crystal, space group, system, functional, incompressibility [GPa], experimental value
Pb₂BO₃Br, P321, -, MACE-MPA-0 (machine-learned potential), 31, -
Al₅AgCu₄, P4/mmm, -, PET-OMat-S (machine-learned potential), 106, -
tantalum diboride, P6/mmm, cell parameters taken from CrB₂, r2SCAN+rVV10, 562, "TaB2 (AlB2-type hexagonal, P6/mmm): bulk modulus = 336.3 GPa (powder, equation of state from high-pressure X-ray diffraction)"
RuGe4, P3121, -, PET-OMat-S (machine-learned potential), 99, -
SnGaPt₂, Fdd2, -, DFT (PBEsol), 142, -
BS, P-3m1, -, HSE06+D3, 53, "BS (rhombohedral r-BS, R-3m): bulk modulus = 42.2 GPa (powder, 300 K, synchrotron X-ray diffraction in diamond anvil cell)"
Pd₂Sc₇Te₂, Imm2, -, PET-OMat-S (machine-learned potential), 74, -
InGaFe₆, P4/mmm, -, DFT (PBEsol), 182, -
Pd7Cu, Fmmm, -, DFT (PBEsol), 200, -
boron iodide, P6₃/m, pressurized to 8 GPa, HSE06+D3, 43, -
Al₃Cd₇, C2/m, -, PET-MAD-S 1.6 (machine-learned potential), 64, -
Ti7AlN2, Fm-3m, -, r2SCAN meta-GGA, 172, -
NiAs-type titanium(II) sulfide, -, -, DFT-LDA, 166, -
Ag₂Ba, P6/mmm, -, DFT (PBEsol), 39, -
In₄Y₆CdMg, P4/mmm, -, r2SCAN meta-GGA, 60, -
Co₂BeSi, P4/mmm, -, HSE06 hybrid DFT, 248, -